Formula & Symmetry & System & Theory & Remark & Calculated band gap [eV] & experiment \\
\hline
W2MoSiC4 & P3m1 & (11-20) surface, 6.2 Å film & hybrid DFT (HSE06) & doubtful: the cells may differ in a second way, such as a distortion that only some of them made, so their differences needn't come from the stated change & 0.0 & - \\
NbBa2Li3N4 & C2/c & - & hybrid DFT (HSE06) & - & 3.4 & - \\
Au8Ti & I4/mmm & - & HISS & - & 0.0 & - \\
PbCsCl2Br & P4/mbm & - & DFT (r2SCAN) & - & 2.4 & PbCsCl2Br (alloy, Pnma): band gap = 2.88 eV \\
PtTi2S4Se2 & Cm & - & PBE0 & - & 1.7 & - \\
Pd8Ta & I4/mmm & (100) facet, 8.2 Å thin film & PBEsol+DMFT & - & 0.0 & - \\
Rh4WMg3 & I4/mmm & (100) facet, 6.5 Å thin film & DFT (r2SCAN) & - & 0.0 & - \\
Ta2CuO6 & Imm2 & (100) facet, 5.7 Å thin film & HSEsol & - & 2.7 & bulk Ta2CuO6 (phase not stated): band gap = 2.4 eV \\
RbBiF6 & R-3 & (11-20) surface, 7.8 Å film & HISS & - & 6.5 & - \\
GaRhY & Pnma & - & hybrid DFT (HSE06) & - & 0.0 & - \\
ZnAgY4 & P4/mmm & (101) facet, 10.2 Å thin film & HISS & - & 0.0 & - \\
Zr2S3 & C2/m & (010) surface, 10.7 Å film & DFT-PBEsol & - & 0.0 & - \\
K2HgTe2 & C2/m & (010) surface, 7.0 Å film & DFT (LDA) & - & 1.7 & - \\
GaK3H6 & Fm-3m & - & GW (G0W0 from HSE06) & - & 4.2 & - \\
Zn2ScLa & P4/mmm & (110) facet, 7.3 Å thin film & DFT-PBEsol & - & 0.0 & - \\
MnTl2Br2Cl4 & I4/mmm & - & GW (G0W0 from r2SCAN) & - & 2.1 & - \\
Ir2HfSc & I4/mmm & (100) facet, 4.4 Å thin film & optB88-vdW & - & 0.0 & - \\
In3Pt2 & - & slab model of the (0001) surface, approximately 11 Å thick, with Ga on the outermost In sites & DFT (LDA) & - & 0.0 & - \\
W6Mo & Fmmm & (001) surface, 15.6 Å film & hybrid DFT (HSE06) & - & 0.0 & - \\
Sn2VBaF8 & P-1 & (110) facet, 10.4 Å thin film & HISS & doubtful: the run may have ended in a false, metastable or unconverged electronic or spin state & 0.0 & - \\
CdMgTe2 & R3m & (11-20) facet, 6.9 Å thin film & hybrid DFT (HSE06) & - & 2.7 & - \\
Y6BSe3S2 & C2/m & - & hybrid DFT (HSE06) & - & 0.0 & - \\
Ni2Pt6Nb & C2/m & (100) facet, 22.0 Å thin film & HSE12s & - & 0.0 & - \\
Ru5Y6Mg & Immm & (001) facet, 7.2 Å thin film & hybrid DFT (HSE06) & - & 0.0 & - \\
Pt3SnS8 & P-3m1 & - & TASK & - & 1.2 & - \\
Au2TlKTe2 & P-3m1 & (11-20) facet, 7.0 Å thin film & DFT-PBEsol & - & 0.8 & - \\
VTaO5 & P4/n & - & RS-DDH & - & 3.4 & - \\
Ti3GaC & P4/mbm & (101) surface, 11.8 Å film & hybrid DFT (HSE06) & - & 0.0 & - \\
Fe2PVO7 & - & (010) film, about 8 Å thick ({11-20} on the underlying hexagonal axes), with S for the outermost O & hybrid DFT (HSE06) & - & 1.4 & - \\
L21 InAu2Er & - & (110) facet, 4.9 Å thin film & EV93 & - & 0.0 & - \\
CaI2 & R-3m & 2D sheet, 2-layer slab & HSE06+D3 & - & 5.0 & bulk CaI2 (P-3m1): band gap = 6.0 eV \\
CaSrNaKBr6 & R3 & - & DD-r2SCANH & - & 7.4 & - \\